DFT results

## Ge3 Si1 (#156)
PET-MAD-S 1.6 (machine-learned potential) results
remark: without LO-TO splitting
highest optical phonon frequency at Γ: 392 1/cm

## VAlO3 (R3c), spins alternating (10-10) planes
HSEsol results
calculated band gap Eg: 2.9 eV

## GeSiO4 (I41md), +1% uniaxial strain along [110], other dimensions held
MACE-MPA-0 (machine-learned potential) results
strain energy: 0.910 meV/atom
longitudinal stress in uniaxial tension (+) or compression (−): 3.254 GPa

## Cr1 Hf5 N6 (#123)
PBE results
remark: doubtful: it includes the strain energy of another functional's geometry
enthalpy of formation: -1.6 eV atom⁻¹

## Hf1 Si4 Ti3 (#47), -0.5% (010) biaxial strain
PBEsol results
atomic volume: 15 Å³/atom

## Cd1 Ge1 I4 (#6), -2.25% uniaxial deformation along [010]
PBE+D3(BJ) results
strain energy: 2.126 meV/atom
longitudinal stress in uniaxial tension (+) or compression (−): -0.865 GPa

## Ge3 O8 Zn5 (#6)
PBEsol results
me*: 0.60 m0

## B3 Pt4 (#15)
PBE results
remark: doubtful: it includes the strain energy of another functional's geometry
enthalpy of formation: 0.0 eV atom⁻¹

## C1 W1 (#186)
r2SCAN results
atomic volume: 13 Å³/atom
experiment: C1 W1 (P-6m2): volume 10.38 Å³/atom (300 K, diffraction)

## C5 Si4 Ti1 (#156)
PET-OMat-S (machine-learned potential) results
G_VRH: 107.7 GPa
isotropic Young's modulus in the Voigt–Reuss–Hill (VRH) scheme: 272.1 GPa
elastic stiffness c11: 408.1 GPa
elastic stiffness c12: 100.7 GPa
elastic stiffness c13: 63.39 GPa
elastic stiffness c33: 451.1 GPa

## Al2 Ga1 In2 N5 (#160), -2.4% (0001) biaxial strain
PET-OMAD-S+D3(BJ) (machine-learned potential) results
atomic volume: 12 Å³/atom

## LiHgB2C2 (P-3m1)
r2SCAN results
remark: doubtful: it includes the strain energy of another functional's geometry
enthalpy of formation: 0.0 eV atom⁻¹

## S2 Sn1 Zr1 (#166)
LDA results
atomic volume: 21 Å³/atom

## ZrSi2O6 (C222), +1.5% biaxial strain in the (010) plane
PBE results
calculated minimum direct band gap: 5.207 eV

## Hg7 S4 Se3 (#160)
PET-MAD-S 1.6+D3(BJ) (machine-learned potential) results
bulk modulus: 52 GPa

## Al2 Se1 Te1, 2D sheet
PBEsol results
cell parameter a: 3.900 angstrom
lattice parameter b: 20.16 angstrom
average distance from each atom to its closest neighbor: 2.518 angstrom
thickness between the outermost atoms: 5.273 angstrom
shortest Al–neighbor distance in the first coordination shell: 2.443 angstrom
longest Al–neighbour distance in the first coordination sphere: 2.685 angstrom

## Mo3 Te8 W1 (#187), +3% uniaxial deformation along [1-100]
rVV10 results
mean transverse strain ε_trans: -0.664 %

## Co2 Ir1 Si6 (#139), in the unit cell of Co₂NiSi₆
PBE results
average distance from each atom to its closest neighbor: 2.294 angstrom
⟨d⟩ from the Ir site to its 8 NNs: 2.421 angstrom

## In6P5As (R3)
PBE results
calculated band gap Eg: 0.3 eV

## Al2 As5 In3 (#160)
HSE03 results
calculated band gap Eg: 0.7 eV

## Ge3N2 (R-3m)
PBEsol results
electronic density of states near the Fermi level (within about 0.2 eV): 0.297 states/eV per atom

## Be1 Te4 Zn3 (#156)
PBEsol results
atomic volume: 26 Å³/atom

## Hf1 N4 Ti2 Zr1 (#67)
r2SCAN results
electronic density of states near the Fermi level (within about 0.4 eV): 0.379 states/eV per atom
configurational energy (I-4m2 ordering taken as zero): -5.698 meV/atom

## Cl1 Li3 O1 (#221)
PBEsol results
wavenumber of the lowest-lying optical phonon at the Brillouin zone centre (negative if imaginary): 151.3 1/cm